formula  symmetry  system  functional  remark  magnetization M [μ_B/atom]  experimental value
VO2(R)  -  [110], [001] shear strain component = +2.25%  PBEsol+SOC  -  0.33  -
tetragonal FeIr4Zn2Sn  P4/mmm, no. 123  -  DFT-LDA  -  0.53  -
hexagonal Sc3Co2Al4  P-6, no. 174  opposite spins on successive (0001) layers  PBEsol+SOC  -  0.06  -
hexagonal UCoGe  P63/mmc, no. 194  -  HSE  -  0.92  UCoGe (orthorhombic TiNiSi-type, Pnma): saturation moment per atom = 0.01 μB
monoclinic MnPt3Se8  C2/m, no. 12  -  rev-vdW-DF2  -  0.21  -
MgRuCo2C  P4/mmm  +3% biaxial strain in the (001) plane  DFT-LDA  -  0.35  -
hexagonal PuBr3  P63/m, no. 176  -  HSE  -  1.25  -
orthorhombic Fe5Co2Ni  Cmm2, no. 35  +2% uniaxial deformation along [100]  SOGGA  -  2.01  -
Mn3VRh4  Im-3m  -  GGA-PBEsol  -  1.68  -
orthorhombic IrCuO4  Cmmm, no. 65  -  DFT-LDA  -  0.07  -
orthorhombic ScPtCoCu  Pmmm, no. 47  -  WC  -  0.15  -
monoclinic MnNi2  P21/m, no. 11  -3% uniaxial deformation along [100]  GGA-PBEsol  -  0.00  -
Ti3MoCo2  P-3m1  -  BEEF-vdW  -  0.05  -
tetragonal HfVO4  I-4m2, no. 119  -  r²SCAN  -  0.17  -
tetragonal Mo4CrMn3  P4/mmm, no. 123  (001) biaxial strain, ε = +1%  mBEEF  doubtful  0.59  -
orthorhombic Ti3Co3RhAl  C2221, no. 20  -  EV93  -  0.36  -
Fe3Mo  Pm-3n  -  LAK  doubtful  1.48  -
monoclinic TiZrVTe6  Cm, no. 8  (001) biaxial strain, ε = -0.8%  rVV10  -  0.18  -
tetragonal Zn2GeVAs4  I-42m, no. 121  -  r²SCAN  not the ground state  0.13  -
tetragonal K2BaIrO4  I-4m2, no. 119  -  r²SCAN  -  0.00  -
tetragonal YFe2Ge2  I4/mmm, no. 139  -  GGA-PBEsol  doubtful  0.21  -
Fe3CoNi4  P4/mmm  -  GGA-PBEsol  -  1.48  -
cubic Fe13Ge3  Pm-3m, no. 221  +0.75% uniaxial deformation along [110]  r²SCAN  -  2.09  -
hexagonal PuRu3B2  P6/mmm, no. 191  -  AM05  -  0.67  -